Simulation summary

BeZn2S2Se (Imm2, No. 44)
functional: PET-MAD-S 1.6 (machine-learned potential)
cell volume per atom: 18.7 Å^3/atom

Pd2Si (P-62m), -1.2% uniaxial strain along [1-100]
functional: r²SCAN
cell volume per atom: 14.1 Å^3/atom
experiment: unstrained Pd2Si (P-62m): volume 13.94 Å³/atom (diffraction)

TlNb4O5F (P4/mmm)
functional: WC
cell volume per atom: 13.3 Å^3/atom

Pb2ZrSnO6 (Amm2), at 9 GPa
functional: PET-OMat-S (machine-learned potential)
cell volume per atom: 13.8 Å^3/atom

Lu2NiSi3 (P-6m2, No. 187)
functional: PET-OMat-S (machine-learned potential)
cell volume per atom: 17.5 Å^3/atom

FeNiP2Br2 (Pm, No. 6), at 6 GPa
functional: PBEsol
cell volume per atom: 15.6 Å^3/atom

SnPb3CGe3 (Cm, No. 8)
functional: r²SCAN
cell volume per atom: 27.3 Å^3/atom

In3GaO6 (R3, No. 146)
functional: PBE
cell volume per atom: 12.4 Å^3/atom

GeSiO4 (Cmmm, No. 65)
functional: LDA
cell volume per atom: 8.5 Å^3/atom

Cs3TiF7 (P4/mbm, No. 127), ε_biax = -1.2% in the (001) plane
functional: PBE
cell volume per atom: 21.4 Å^3/atom
experiment: unstrained Cs3TiF7 (P4/mbm): volume 20.60 Å³/atom (diffraction)

TaVSe5 (I4mm)
functional: PBEsol
remark: doubtful
cell volume per atom: 36.1 Å^3/atom

ZrPb2O6 (C222), at 1.5 GPa
functional: PBEsol
cell volume per atom: 24.8 Å^3/atom